Calculated properties

crystal, space group, case, functional, remark, result, expt.
zinc-blende indium phosphide, -, "neutral oxygen in an interstitial position (Oᵢ), cell size N_atoms = 32", r2SCAN meta-GGA, -, theoretical largest gap near EF 1.012 eV; theoretical HOMO-LUMO gap 1.012 eV, "undoped InP (zinc blende, F-43m): band gap = 1.34 eV (300 K)"
rhombohedral cadmium metastannate, -, "phosphorus on the tin site (P(Sn)), 1 out of 8", HSE06 hybrid DFT, -, theoretical largest gap near EF 2.411 eV; theoretical HOMO-LUMO gap 0.000 eV, "undoped CdSnO3 (ilmenite, R-3): band gap = 3.07 eV"
Mg2Pb3S5, C2/m, "neutral S-on-Pb antisite (site 2 of 2), 40-atom cell", DFT (PBEsol), -, theoretical largest gap near EF 0.592 eV; theoretical HOMO-LUMO gap 0.592 eV, -
monoclinic GaSc₂Y₃N₆, Cm, "neutral scandium antisite on the yttrium site (Sc(Y)) (site 3 of 3), cell size N_atoms = 36", HSE06 hybrid DFT, -, theoretical largest gap near EF 1.721 eV; theoretical HOMO-LUMO gap 1.721 eV, -
tetragonal BiCa₄Te₂I, I4/mmm, -, DSH, -, theoretical largest gap near EF 1.875 eV; theoretical HOMO-LUMO gap 1.875 eV, -
hexagonal perovskite Ta₄Ba₅O₁₅, -, -, SCAN0, -, theoretical largest gap near EF 5.748 eV; theoretical HOMO-LUMO gap 5.748 eV, "band gap = 4.5 eV (powder, diffuse reflectance)"
titanite-type AlCaSiO₄F, -, "germanium on the aluminum site (Ge(Al)), 1 out of 6", PBEsol+U, -, theoretical largest gap near EF 2.772 eV; theoretical HOMO-LUMO gap 0.287 eV, -
Rb2MoOBr5, I4mm, -, HSE06 hybrid DFT, -, theoretical largest gap near EF 2.453 eV; theoretical HOMO-LUMO gap 2.453 eV; maximum spin magnetic moment on a single atom 0.482 μB, -
trigonal ZnHg₅S₆, P3m1, -, HSE06 hybrid DFT, -, theoretical largest gap near EF 0.634 eV; theoretical HOMO-LUMO gap 0.634 eV, -
ZnTe, F-43m, -, HSE03, -, theoretical largest gap near EF 2.098 eV; theoretical HOMO-LUMO gap 2.098 eV, band gap = 2.39 eV (2 K)
monoclinic NbRbOBr₄, C2, -, HSE06+D3(BJ), -, theoretical largest gap near EF 2.883 eV; theoretical HOMO-LUMO gap 2.883 eV, -
tetragonal Al₃P₂As, P4̄m2, "neutral vacancy on the aluminum sublattice (V(Al)) (site 4 of 4), cell size N_atoms = 48", DFT (PBEsol), -, theoretical largest gap near EF 0.771 eV; theoretical HOMO-LUMO gap 0.000 eV, -
monoclinic SnGe₄S₂Te₃, Cm, "selenium on the sulfur site (Se(S)) (3-fold site), 1 out of 6", HSE06 hybrid DFT, "doubtful: the cells may differ in a second way, such as a distortion that only some of them made, so their differences needn't come from the stated change", theoretical largest gap near EF 0.856 eV; theoretical HOMO-LUMO gap 0.856 eV, -
monoclinic AgAs₂, P2₁/c, "copper on the silver site (Cu(Ag)), 1 out of 8", r2SCAN meta-GGA, -, theoretical largest gap near EF 0.558 eV; theoretical HOMO-LUMO gap 0.558 eV, -
Cs2MgFeC6N6, Fm-3m, "Al substituting for C, 1 in 12", MS-B86bl, -, theoretical largest gap near EF 2.457 eV; theoretical HOMO-LUMO gap 1.009 eV, -
monoclinic ZnBa₂O₃, C2/c, -, PBEsol+U, -, theoretical largest gap near EF 3.124 eV; theoretical HOMO-LUMO gap 3.124 eV, -